Computed values

1. SrGeO3 (Pm-3m): HSE (remark: of the electrons alone, at long wavelengths) index of refraction 2.00, optical anisotropy Δn 0.000
2. α-ThSi2-type lanthanum disilicide (I4_1/amd): r²SCAN V/N 21.9 Å³/atom
3. euclase (BeAlSiO4(OH)): r2SCAN+D3 static k value 6.5; vs measured: static permittivity 6.64 (a mean over directions, by parallel-plate capacitance, on a single crystal)
4. rock-salt manganese(II) oxide (Fm-3m): DFT-LDA theoretical smallest direct gap 0.68 eV
5. Ba3ZnSb2O9 (P6_3/mmc): PBE+D3 high-frequency dielectric constant 4.37
6. aluminum iodide (P2_1/c): GGA-PBE theoretical smallest direct gap 3.30 eV
7. PbFe12O19 (P63/mmc): GGA-PBEsol net spin moment 0.56 Bohr magnetons per atom; vs measured: saturation moment per atom 0.581 μB (M-type hexaferrite)
8. Cr2AlC MAX phase (P63/mmc): PBE+D3 G_iso 143 GPa, polycrystalline Young's modulus E 344 GPa, Poisson's ratio of a randomly oriented polycrystal 0.199, elastic constant C11 374 GPa, elastic constant C12 75.1 GPa, elastic constant C13 110 GPa; vs measured: shear modulus 105 GPa (polycrystal, ultrasonic speeds of sound), Young's modulus 299 GPa (polycrystal, parallel to compaction direction, sample density 4.95 g/cm3), Poisson's ratio 0.2
9. rutile nickel fluoride (P4_2/mnm): DFT-LDA K0 147 GPa; vs measured: bulk modulus 119 GPa
10. scheelite-type BaMoO4 (I41/a): PBE+D3 G_iso 24.9 GPa, polycrystalline Young's modulus E 65.8 GPa, Poisson's ratio of a randomly oriented polycrystal 0.318, elastic constant C11 93.3 GPa, elastic constant C12 52.6 GPa, elastic constant C13 42.8 GPa
11. monteponite (cadmium oxide): vdW-DF3-opt2 V/N 13.1 Å³/atom; vs measured: volume 12.94 Å³/atom (diffraction)
12. β-magnesium silicide: BEEF-vdW G_iso 47.7 GPa, polycrystalline Young's modulus E 109 GPa, Poisson's ratio of a randomly oriented polycrystal 0.145, elastic constant C11 114 GPa, elastic constant C12 19.9 GPa, elastic constant C13 19.9 GPa; vs measured: shear modulus 47.6 GPa (single crystal, isotropic average of measured single-crystal elastic constants), Young's modulus 120 GPa (antifluorite), Poisson's ratio 0.18, C11 121 GPa (single crystal, 298 K, adiabatic), C12 22 GPa (300 K)